First-principles data

formula  space group  system  functional  result  lab value
Cu3CdTi4O12  Im-3  -  PBE0  spin moment per Cu atom 0.74 μ_B  -
pyrophanite (MnTiO3)  R-3  -  MS2  calculated Eg 1.7 eV  -
triclinic AgBiP2S6  P-1  -  r2SCAN-L  enthalpy of formation -0.3 eV atom⁻¹  -
tetragonal rutile tin dioxide  -  -  rev-vdW-DF2  isotropic shear modulus 86.1 GPa; isotropic Young's modulus 223 GPa; Poisson's ratio (polycrystalline average) 0.296; single-crystal elastic constant C11 221 GPa; single-crystal elastic constant C12 156 GPa; single-crystal elastic constant C13 134 GPa  shear modulus = 101.7 GPa, Young's modulus = 263 GPa (298 K), Poisson's ratio = 0.29 (298 K), C11 = 261.7 GPa (single crystal), C12 = 177 GPa (single crystal, ultrasonic pulse superposition), C13 = 155.5 GPa (single crystal)
B1 barium telluride  -  -  r2SCAN+D4  calculated Eg 2.0 eV  -
orthoferrite TbFeO3  -  -  PBE+U  high-frequency dielectric constant 6.31  electronic permittivity = 4.81 (orthorhombic perovskite, single crystal, along c, 300 K, infrared reflectivity fit)
Cr3Ir  Pm-3n  -  DFT (LDA)  net magnetization 0.0 μ_B/atom  -
spinel germanium nitride  -  structure relaxed at the r²SCAN level  G0W0@r2SCAN  calculated Eg 3.6 eV  -
rock-salt LiCl  Fm-3m  -  HSEsol  maximum Gamma-point phonon wavenumber with the LO-TO correction 408 cm⁻¹; zone-centre longitudinal optic mode frequency 408 cm⁻¹  zone-centre LO phonon = 398 cm⁻¹ (derived from TO frequency and measured dielectric constants, Lyddane-Sachs-Teller relation)
NaCl-type gadolinium arsenide  -  -  optB86b-vdW  enthalpy of formation -1.6 eV atom⁻¹  formation enthalpy = -74.4 kcal/mol (NaCl structure)
chalcopyrite silver gallium selenide  -  -  rev-vdW-DF2  enthalpy of formation -0.4 eV atom⁻¹  formation enthalpy = -239.4 kJ/mol, or -0.6203 eV/atom (298 K, EMF)
eta-AuSn4  Ccce  -  BLYP  lattice parameter a 6.891 Å; length of lattice vector b 12.312 Å; unit-cell parameter c 6.814 Å  a = 6.516 Å (298 K, Bond X-ray diffractometry, on the paper's own axes)
Cu3N  Pm-3m  on the r2SCAN structure  DD-r2SCANH with spin-orbit coupling  calculated Eg 0.6 eV  band gap = 1.75 eV
Ta2AlC MAX phase  P63/mmc  -  B3LYP  compression modulus 190 GPa  bulk modulus = 251 GPa (by compression in a diamond-anvil cell)
YbB6  Pm-3m  -  HSEsol  net magnetization 0.0 μ_B/atom  -
LiF  Fm-3m  -  DFT (PBE)  lattice parameter a 4.068 Å  a = 4.017 Å
monoclinic AuTeI  P21/c  structure relaxed with r2SCAN+rVV10  mTASK  calculated Eg 1.4 eV  optical gap = 0.9 eV (approximate value, spectral reflectance)
triclinic strontium lithium nitridoaluminate  P-1  structure relaxed at the r²SCAN level  r2SCAN0  calculated Eg 5.2 eV  band gap = 4.7 eV
YMnO3  P63cm  -  PBE+U  enthalpy of formation -3.0 eV atom⁻¹  -
Ca3ZrSi2O9  P21/c  -  r2SCAN+D3  enthalpy of formation -3.4 eV atom⁻¹  -
pyrite FeS2  Pa-3  -  PET-MAD, Reuss's bound at 300 K, on a structure that the potential relaxed and DFT didn't  compression modulus 150 GPa  bulk modulus = 148 GPa (pyrite, 298 K, Drickamer press XRD compression)
omega-tungsten diboride  -  -  MS2  compression modulus 341 GPa  bulk modulus = 349 GPa (powder, ultrasonic)
rock salt cerium monosulfide  -  -  DFT (PBEsol)  enthalpy of formation -2.1 eV atom⁻¹  formation enthalpy = -459.4 kJ/mol (298 K)
gamma-silicon nitride  Fd-3m  structure relaxed at the r²SCAN level  G0W0@HSE06  calculated Eg 5.8 eV  band gap = 4.8 eV (cubic spinel, powder, soft X-ray absorption and emission spectroscopy)
CsGdZnTe3  Cmcm  -  LAK  spin moment per Gd atom 7.04 μ_B  -
cubic trinickel tetrasulfide  Fd-3m  -  r2SCAN+D4  mean atomic volume 15 A^3/atom  volume = 15.10 Å³/atom (diffraction)
rock salt lead telluride  Fm-3m  -  r2SCAN0  enthalpy of formation -0.5 eV atom⁻¹  formation enthalpy = -73.2 kJ/mol (B1, 298 K)
MnSn2  I4/mcm  -  revPBE  mean atomic volume 21 A^3/atom  volume = 19.94 Å³/atom (157 K, diffraction)
KTP-type rubidium titanyl phosphate  -  -  r2SCAN0  single-crystal elastic constant C33 183 GPa; single-crystal elastic constant C44 61.8 GPa; single-crystal elastic constant C66 51.9 GPa  -
delta-TiH2  Fm-3m  -  BEEF-vdW, with its ensemble's spread  enthalpy of formation -0.4 eV atom⁻¹  formation enthalpy = -0.497 eV/atom (cubic, 298 K)
monoclinic gold(III) chloride  P21/c  -  vdW-DF2  mean atomic volume 29 A^3/atom  volume = 26.81 Å³/atom (diffraction)
cubic intermetallic Ni2ZrSn  Fm-3m  -  vdW-DF2  longitudinal sound speed 4.54 km/s; transverse elastic wave velocity 2.07 km/s; Debye characteristic temperature 267 K  Debye temperature = 318 K (calorimetric, low-temperature specific heat)